According to PET-OMat-S (machine-learned potential), the platinum iridium silicide PtIrSi2 (No. 31) (under biaxial strain of +2% in the (001) plane, other dimensions fixed) has a ΔE vs. the undeformed cell of 16.73 meV per atom and a mean in-plane normal stress in the tension-positive convention of 8.594 GPa.
According to PBEsol, TaSi3C4 (Pm) (at 3 GPa) has a DOS within ~0.2 eV of EF of 0.307 states/eV per atom.
According to PET-MAD-S 1.6 (machine-learned potential), the hafnium zirconium oxide Hf3ZrO8 (No. 111) (under biaxial strain of -1% in the (001) plane) has a ΔE vs. the undeformed cell of 4.220 meV per atom and a mean in-plane normal stress in the tension-positive convention of -6.150 GPa.
At the r2SCAN level, GeLuNbO8Si (No. 119) (remark: doubtful) shows a harmonic mean of the directional hole effective masses of 2.951 m_e.
According to PBEsol, HfTiO4 (Pnc2) (-1.2% biaxial strain in the (001) plane) has an effective mass of electrons of 2.55 m_e.
At the PBE level, Sr2ZrSnO6 (P4mm) shows a calculated Eg of 2.4 eV.
According to r2SCAN, MgGeSi2N4 (I-4) (at 16 GPa) has an average volume per atom of 10 Å^3/atom.
According to LDA, the potassium zinc sulfide K6ZnS4 (No. 186) (uniaxial strain ε = -0.75% along [11-20]) has a calculated Eg of 1.9 eV.
According to PBE, cubic strontium titanium trioxide has a ΔEf of -3.1 eV atom⁻¹. Measurements on it find a formation enthalpy of -3.4666 eV/atom (298 K).
According to PBEsol, Cu4In3GaO8 (P2/m) (+3% uniaxial strain along [100]) has a lattice parameter along the a axis of 5.762 Å, a b-axis length of 3.194 Å, a lattice parameter c of 11.45 Å, a mass density of 6.275 g/cm³, an average nearest-neighbor distance of 1.904 Å and a minimum distance from Ga to its nearest neighbors of 2.036 Å.
According to PBE, chalcopyrite beryllium silicon nitride (No. 122) (uniaxial strain ε = +2.4% along [001]) has an average volume per atom of 9 Å^3/atom. When unstrained BeSiN2 (Pna21) is measured, the volume is 8.36 Å³/atom (diffraction).
At the PBEsol level, the calcium zinc oxide CaZn3O4 (No. 38) shows a ΔEf of -1.8 eV atom⁻¹.
At the RPBE level, tetragonal As2BaNi2 shows a DOS within ~0.2 eV of EF of 0.776 states/eV per atom.
At the PW91 level, Ga5P3As2 (R3m) (+2.4% biaxial strain in the (0001) plane) shows an effective mass of electrons of 0.05 m_e.
According to LDA, I-aurous bromide (No. 141) (under biaxial strain of -1% in the (110) plane) (remark: doubtful: it relaxed to a cell whose proportions differ from the given one's by over 8%) has an average volume per atom of 24 Å^3/atom. When unstrained AuBr (I41/amd) is measured, the volume is 27.85 Å³/atom (diffraction).
According to rev-vdW-DF2, the lead hafnium titanium oxide Pb2HfTiO6 (No. 25) has a calculated direct band gap of 2.367 eV.